Simulation summary

crystal & space group & case & experimental value & theory & remark & result \\
\hline
Mo$_2$S$_6$W & - & freestanding sheet, under an in-plane biaxial strain of +1.5% & - & HSE & - & ionization potential (IP) 6.25 eV \\
CF2OS & P21/c & - & - & r2SCAN+D3(BJ) & - & cell volume per atom 15.3 Å³ per atom \\
AuCaCuLa & F$\bar{4}$3m, cubic & - & - & RPA@r2SCAN & doubtful: it includes the strain energy of another functional's geometry & enthalpy of formation -0.42 eV/atom \\
Ba$_2$MoNbO$_6$ & Fm$\bar{3}$m, cubic & pressurized to 10 GPa & - & GGA-PBEsol & not the ground state & a-axis length 7.956 angstrom; calculated density 7.378 g/cm3; average nearest-neighbour interatomic distance 2.151 angstrom \\
InS$_2$Sc & R3m, rhombohedral & - & - & LAK & - & calculated smallest direct gap 2.357 eV \\
BiO$_7$Y$_3$ & Cmcm, orthorhombic & - & - & GGA-PBEsol & - & electron effective mass m* 0.59 m_e \\
C$_8$H$_{12}$S$_4$ & P$\bar{1}$, triclinic & pressurized to 1.5 GPa & - & HSE06+D3 & doubtful & electron effective mass m* 1.84 m_e \\
CuZn$_5$ & Cmmm, orthorhombic & keeping the AgZn$_5$ lattice & - & r²SCAN & - & average nearest-neighbour interatomic distance 2.726 angstrom; mean bond length between the Cu site and its 12 nearest neighbours 2.730 angstrom \\
silica & I4$_1$/amd, tetragonal & I41/amd starting geometry & SiO2 (P3221): volume = 12.56 Å³/atom (298 K, diffraction) & BKS (force field) & - & cell volume per atom 20.5 Å³ per atom \\
AsBaO$_6$Sb & P312, trigonal & - & - & GGA-PBEsol & - & G$_{VRH}$ 46.85 GPa; aggregate Young's modulus Y (VRH) 122.2 GPa; elastic stiffness c11 224.3 GPa; elastic stiffness c12 102.2 GPa; elastic stiffness c13 54.10 GPa \\
beta-uranium disilicide & P6/mmm, hexagonal & ε$_{biax}$ = +3% in the (10$\bar{1}$0) plane & - & DFT-LDA & - & average DOS within approximately ±0.2 eV of the Fermi level 1.932 states/eV per atom; Fermi velocity averaged over the Fermi surface 1.698 10⁵ m/s; near-E$_F$ spin polarization 43.08 %; largest on-site spin moment 1.093 μB; total energy per atom referenced to zero strain 16.60 meV atom⁻¹; direction-averaged in-plane stress σ$_{ip}$ (positive for tension) 5.216 GPa \\
Mg2Au2AsSb & P3m1 & - & - & MACE-MPA-0 (machine-learned potential) & without LO-TO splitting & highest Γ-point phonon frequency 178 cm^-1 \\
Ga$_2$NSb & P3m1, trigonal & - & - & GGA-PBEsol & without LO-TO splitting & highest Γ-point phonon frequency 495 cm^-1 \\
S$_7$SeSn$_2$V$_2$ & P3m1, trigonal & pressurized to 1 GPa & - & rVV10 & doubtful: the average over energy may be far from the value at the Fermi level itself, and can even change the other way & average DOS within approximately ±0.4 eV of the Fermi level 0.425 states/eV per atom \\
Fe$_8$V & I4/mmm, tetragonal & ε$_{biax}$ = -0.75% in the (001) plane & - & GGA-PBEsol & doubtful & a-axis length 8.299 angstrom; c 2.864 angstrom; calculated density 8.379 g/cm3; average nearest-neighbour interatomic distance 2.419 angstrom; min. V–1NN distance 2.426 angstrom; maximum distance from V to its first-shell neighbors 2.426 angstrom \\
SnU & Pm$\bar{3}$m, cubic & - & - & HSE03 & - & cell volume per atom 26.6 Å³ per atom \\